Computed values

crystal  space group  system  method  calculated band gap [eV]  experiment
TlPb₂ScS₄  Cmmm  start: r²SCAN  GW (G0W0 from r2SCAN)  1.2  -
Na₂ThS₃  P3̄m1  -  r2SCAN+rVV10  2.4  -
Li₃RhH₄  Cmcm  -  r2SCAN  0.5  -
SrAg2SiS4  I222  -  r2SCAN  1.1  SrAg2SiS4 (tetragonal Ag2BaGeS4 type, I-42m): band gap 2.08 eV (powder, diffuse reflectance)